Calculations on Sr₂AsI in R3̄m with PET-OMat-S (machine-learned potential) yield an incompressibility of 25 GPa.

With PET-OMat-S (machine-learned potential), we obtain for ordered MnSe₀.₅Te₀.₅ in Pmmn ((001)-plane biaxial strain: +3%) (remark: not the ground state) a volume of 22.7 Å³/atom.

With rVV10, we obtain for C₆H₈N₂O₂ in P2₁/c (at p = 1.5 GPa) (remark: without LO-TO splitting) a highest optical phonon frequency at Γ of 3107 1/cm.

Calculations on ordered In₀.₇₅Ga₀.₂₅P in R3̄m (at p = 6 GPa) with r²SCAN yield a volume of 18.6 Å³/atom.

With HSE, we obtain for K₂Na₂PoSe in P4/nmm a formation energy from the elements of -1.09 eV per atom.

Calculations on Zr₃S₄Te₂ in P3m1 with r²SCAN+D3(BJ) yield a computed band-gap energy of 0.00 eV.

With rVV10, we obtain for YRuZn₄ in F4̄3m a ν_VRH of 0.282, a polycrystalline P-wave velocity of 4.852 km/s, a S-wave velocity of the polycrystalline material of 2.673 km/s and an elastic Debye temperature θ_D of 351.5 K.

With PET-OMat-S (machine-learned potential), we obtain for FeCoNi₃ in R3m a volume of 10.9 Å³/atom.

With rVV10, we obtain for C20H18 in C2 a volume of 8.7 Å³/atom. When it is measured, the volume is 9.16 Å³/atom (130 K, diffraction).

Calculations on Cu₄S in P4̄2₁c with GGA-PBEsol yield a DOS within ~0.4 eV of E_F of 0.231 states/eV per atom and a highest Γ-point phonon frequency of the simulation cell of 298.1 1/cm.

Calculations on LuScCu₂O₂Se₂ in P4mm with r²SCAN yield a volume of 15.3 Å³/atom.

Calculations on FeCo₅Cd₂ in I4/mmm with GGA-PBEsol yield a volume of 12.6 Å³/atom.

Calculations on a free-standing 2D crystal of Ge₂Bi₂Se₅ (biaxial strain ε_∥ = -0.5%) with TPSS yield an ionisation energy of 5.58 eV.

With sX-LDA, we obtain for Si₃Ge₄ in C2/m (at p = 4 GPa) a computed minimum direct energy gap of 1.128 eV.

Calculations on Y₂SnN in P6₃/mmc with PET-MAD-S 1.6 (machine-learned potential) yield a softest optical mode frequency at q = 0 (negative if unstable) of 53.13 1/cm.

Calculations on TiMoNi₂Al₄ in Pmm2 with r²SCAN-L yield a formation energy from the elements of -0.36 eV per atom.

Calculations on C10H12As2O4 in P-1 with MGGAC yield a CBM effective mass of 1.65 mₑ.

Calculations on Ti5Co4Pt in P4/mmm with rMS-RPBEl (remark: doubtful: it includes the strain energy of another functional's geometry) yield a formation energy from the elements of -0.54 eV per atom.

With SCAN+rVV10, we obtain for Ta₃B₄ in Immm (+2.4% biaxial strain parallel to (001), zero out-of-plane strain) a DOS within ~0.2 eV of E_F of 0.273 states/eV per atom, a total energy per atom referenced to zero strain of 25.68 meV/atom and a mean in-plane normal stress in the tension-positive convention of 16.02 GPa.

With SOGGA, we obtain for NbCu₃ in I4/mmm (fixed NbPd₃ cell) a DOS within ~0.2 eV of E_F of 0.923 states/eV per atom and an average Fermi velocity of 2.723 10⁵ m/s.

Calculations on TiNi2Pt in P4/mmm (-3% biaxial strain in the (001) plane) with GGA-PBEsol (remark: doubtful: the average over energy may be far from the value at the Fermi level itself, and can even change the other way) yield a DOS within ~0.2 eV of E_F of 0.227 states/eV per atom.

With r²SCAN, we obtain for C₁₃H₁₁Br₂N₂Sb in Cm a smallest first-neighbour distance of bromine of 2.729 angstrom and a distance from Br to its farthest first-shell neighbor of 3.023 angstrom.

With rVV10, we obtain for Nb2CSe2 in R-3m (started as R-3m) a softest optical mode frequency at q = 0 (negative if unstable) of 103.1 1/cm.

Calculations on RuCu₇ in Fm3̄m with r²SCAN yield a DOS within ~0.2 eV of E_F of 0.614 states/eV per atom.

With MACE-MPA-0 (machine-learned potential), we obtain for MnZnGa4O8 in F-43m (+2% biaxial strain in the (111) plane, other dimensions held) a total energy per atom referenced to zero strain of 10.11 meV/atom and a mean in-plane normal stress in the tension-positive convention of 6.994 GPa.

Calculations on MgPb4Se4Te in I4mm with r²SCAN yield a m_h* (harmonic average over directions) of 0.198 mₑ.

With optPBE-vdW, we obtain for In₂Al₄As₃P₃ in P3m1 ((0001)-plane biaxial strain: +0.75%) a m_h* (harmonic average over directions) of 0.254 mₑ.

With GGA-PBEsol, we obtain for Cd2Zn5S7 in R3m a formation energy from the elements of -0.73 eV per atom.

With LAK, we obtain for TiIrO₃ in R3c a DOS within ~0.2 eV of E_F of 0.517 states/eV per atom, a spin polarization near the Fermi level of 99.98 % and a maximum spin magnetic moment on a single atom of 0.647 μB.

With HSE, we obtain for ZnSnAsP in I2₁2₁2₁ (ε_[100] = +2.4%, uniaxial) a CBM effective mass of 0.07 mₑ.

Calculations on Tl₂MnSnTe₄ in I4̄2m with TPSSh yield a computed band-gap energy of 1.03 eV.

With GGA-PBEsol, we obtain for LiAgScAlS₄ in I4̄ a formation energy from the elements of -1.20 eV per atom.